Simulation summary

Crystal & Space group & System & Theory & Remark & Result & lab value \\
\hline
hexagonal CuLaAs & P$\bar{6}$m2 & - & SevenNet-0 (machine-learned potential) & without LO-TO splitting & highest-frequency Γ mode without LO–TO splitting 164 1/cm & - \\
tetragonal HgAg$_2$GeS$_4$ & I$\bar{4}$2m & - & DFT (LDA) & - & atomic volume 21.8 Å³ per atom & - \\
trigonal MgCa$_5$Te$_6$ & P31m & - & optB88-vdW & - & m$_e$* 0.35 m₀ & - \\
tetragonal Fe$_2$YSiP & I4mm & - & DFT-PBEsol & - & enthalpy of formation -0.99 eV per atom & - \\
In6As5N & P31m & -0.5% biaxial strain in the (10-10) plane & DFT-r2SCAN & - & lowest optical phonon frequency at Γ (imaginary shown as negative) 45.43 1/cm & - \\
Ga3AlPSb3 & Cm & -1% biaxial strain in the (010) plane & DFT-r2SCAN & - & d$_{max}$ from Ga to its first coordination shell 2.673 angstrom; strain perpendicular to the (010) plane 0.581 % & - \\
VTi2Se6 & R-3 & on the lattice of SnTi2Se6 & DFT (LDA) & - & magnetization M 0.14 μB/atom & - \\
orthorhombic Ga$_2$CuCaSi & Imm2 & - & DFT-PBEsol & - & atomic volume 17.3 Å³ per atom & - \\
monoclinic Sn$_4$S$_2$SeTe & Cm & - & PET-OMAD-S (machine-learned potential) & - & enthalpy of formation -0.39 eV per atom & - \\
Mg3La & Pm-3m & - & DFT (LDA) & - & DOS within ~0.2 eV of E$_F$ 1.119 states/eV per atom; mean Fermi velocity ⟨v$_F$⟩ 3.160 10⁵ m/s & - \\
tetragonal CuRu$_3$Si$_2$ & P4/mmm & - & PET-MAD-S 1.6 (machine-learned potential) & - & atomic volume 12.5 Å³ per atom & - \\
InGa5Sb4As2 & P1 & - & PET-OMat-S (machine-learned potential) & - & enthalpy of formation -0.17 eV per atom & - \\
MgSc2Au & Fm-3m & - & r²SCAN-L & - & DOS within ~0.2 eV of E$_F$ 0.736 states/eV per atom; mean Fermi velocity ⟨v$_F$⟩ 3.547 10⁵ m/s & - \\
tetragonal Sc$_2$Ba$_2$O$_5$ & P4/mmm & - & r²SCAN+D3(BJ) & - & enthalpy of formation -3.46 eV per atom & - \\
orthorhombic gallium(I) chloride (GaCl) & Cmcm & uniaxial strain ε = +1.6% along [001] & optB88-vdW & - & atomic volume 25.7 Å³ per atom & - \\
tetragonal perovskite monostrontium ruthenate & I4/mcm & under uniaxial strain of +2% in the [001] direction, other dimensions fixed & r²SCAN+SOC & - & calculated band gap E$_g$ 0.00 eV & unstrained SrRuO3 (Pnma): band gap = 0 eV (a metal, no gap) \\
BeMn3Se4 & R3m & - & PET-OMat-S (machine-learned potential) & not the ground state & C44 12.96 GPa; isotropic Poisson ratio (VRH) 0.349; longitudinal acoustic velocity (polycrystalline average) 4.032 km/s; polycrystalline transverse sound velocity 1.943 km/s; θ$_D$ from the mean sound velocity 226.3 K & - \\
orthorhombic Cu$_2$Ag$_2$CaSrSi$_4$ & C222 & - & MACE-MPA-0 (machine-learned potential) & without LO-TO splitting & highest-frequency Γ mode without LO–TO splitting 400 1/cm & - \\
tetragonal Ir$_2$Zr$_2$Ca & I4/mmm & -3% (001) biaxial strain & DFT-HSE06 & - & DOS within ~0.2 eV of E$_F$ 0.490 states/eV per atom; E$_{strained}$ − E$_{unstrained}$ 22.98 meV per atom; average in-plane normal stress (+ tensile, − compressive) -5.872 GPa & - \\
trigonal K$_3$HF$_2$ & P$\bar{3}$m1 & - & DFT-HSE06 & - & calculated band gap E$_g$ 4.67 eV & - \\
tetragonal Ta$_3$Si$_4$ & I4/mmm & - & DFT-PBEsol & - & B$_0$ 194 GPa & - \\
tetragonal Be$_3$Fe & P4/mmm & uniaxial strain ε = -0.8% along [110] & MACE-MPA-0 (machine-learned potential) & not the ground state & maximum zone-centre phonon frequency ω$_{max}$ of the modelled cell 591.1 1/cm; E$_{strained}$ − E$_{unstrained}$ 0.355 meV per atom; uniaxial stress σ (positive in tension) -1.822 GPa & - \\
tetradymite-type Sb$_2$SeTe$_2$ & R$\bar{3}$m & under +4.5% shear between [1$\bar{1}$00] and [0001] & HSE06+D3(BJ) & doubtful: the gap is so narrow that the bands may be crossed or inverted & calculated smallest valence-to-conduction band gap at the same k-point 0.042 eV & unstrained Sb2SeTe2 (R-3m): band gap = 0.34 eV (296 K, optical transmission) \\
RbInMo2O8 & P-3m1 & - & DFT (LDA) & without LO-TO splitting & highest-frequency Γ mode without LO–TO splitting 998 1/cm & - \\